N$_{2}$NbOY (space group Pmc2$_{1}$) was studied in DFT-r2SCAN, where its enthalpy of formation equals -2.11 eV per atom. Within DFT-r2SCAN, the neutral P vacancy (V$_\text{P}$) (site 3 of 4) in Ga$_{6}$InP$_{7}$ (space group Imm2) (28 atoms/cell) is found to have an average outward displacement of the defect's nearest neighbors of -0.205 angstrom and a maximum change in position of a host atom of 0.812 angstrom. Within DFT-HSE06, Ge substituting for P (site 1 of 2) in Al2PAs (space group R3) (1 in 8) is found to have a calculated largest spacing between adjacent energy levels near the Fermi level of 0.798 eV and a calculated HOMO-LUMO gap of 0.000 eV. Cu$_{3}$MnNi$_{3}$Sc (space group R3) was studied in SCAN+rVV10, where its DOS within ~0.4 eV of E$_{F}$ equals 0.543 states/eV per atom, its spin polarisation near the Fermi level equals -8.12 % and its maximum atom-resolved spin moment equals 3.955 μ_B. Within TPSS, the (11$\bar{2}$0) surface plane of Li$_{2}$Se$_{2}$Sr (space group P$\bar{3}$m1) (film thickness 12.9 Å) is found to have an ionization potential (IP) of 4.81 eV. Mg substituting for In (Mg$_\text{In}$) in B$_{2}$FeInO$_{6}$ (space group R$\bar{3}$) (1 out of 7) was studied in DFT-PBEsol (remark: not the ground state), where its net μ$_{spin}$ per cell equals 34 μ_B and its maximum atom-resolved spin moment equals 3.933 μ_B. Within DFT-r2SCAN, C substituting for O (C$_\text{O}$) in NaO$_{4}$Pt$_{3}$ (space group Pm$\bar{3}$n) (1 out of 16) is found to have a substitution energy of 2.63 eV. HS$_{2}$Ta (space group R3m) was studied in TASK, where its calculated bandgap equals 2.68 eV. The (11$\bar{2}$0) surface plane of CaCu$_{2}$MgP$_{2}$ (space group P$\bar{3}$m1) (film thickness 3.9 Å) was studied in DFT-HSE06, where its E$_{vac}$ − E$_{CBM}$ equals 3.30 eV. Nb substituting for Ti (Nb$_\text{Ti}$) in CuNi$_{2}$Ti (space group Pmmn) (1 out of 8) was studied in r²SCAN+SOC (remark: doubtful: it includes the strain energy of another functional's geometry), where its substitution energy equals 0.57 eV. Ba2BiNbO6 (space group R3) was studied in DFT-r2SCAN, where its calculated largest spacing between adjacent energy levels near the Fermi level equals 3.212 eV and its calculated HOMO-LUMO gap equals 3.212 eV. Experimentally, Ba2BiNbO6 (double perovskite, R-3) has a band gap of 2.8 eV (film, 300 K, UV-vis-NIR absorption). Within DFT-HSE06, the (010) surface plane of Br$_{5}$Fr$_{2}$Na$_{3}$ (space group C2/m) (film thickness 9.3 Å) is found to have a calculated bandgap of 4.77 eV. Sc$_{6}$SiSn$_{2}$Zn$_{6}$ (space group C2/m) was studied in DFT-r2SCAN, where its DOS within ~0.4 eV of E$_{F}$ equals 0.651 states/eV per atom and its mixing energy relative to Sc$_{2}$Zn$_{2}$Sn and Sc$_{2}$Zn$_{2}$Si in the Cmmm structure equals 11.72 meV/atom. Ga substituting for Zn (Ga$_\text{Zn}$) in OTi$_{3}$Zn$_{2}$ (space group P4$_{1}$32) (1 out of 8) was studied in DFT (LDA) (remark: doubtful: it includes the strain energy of another functional's geometry), where its substitution energy equals -0.70 eV. A neutral Al self-interstitial (Al$_\text{i}$) in Al$_{4}$Co$_{2}$Mn (space group R$\bar{3}$m) (42 atoms/cell) was studied in PBEsol+DMFT, where its largest long-lived d-shell local moment in the paramagnetic state equals 2.520 μ_B and its max. instantaneous d moment equals 2.881 μ_B. Within DFT-PBEsol, the (100) surface plane of AlCoNb (space group Pnma) (film thickness 9.0 Å) is found to have a DOS within ~0.2 eV of E$_{F}$ of 0.873 states/eV per atom.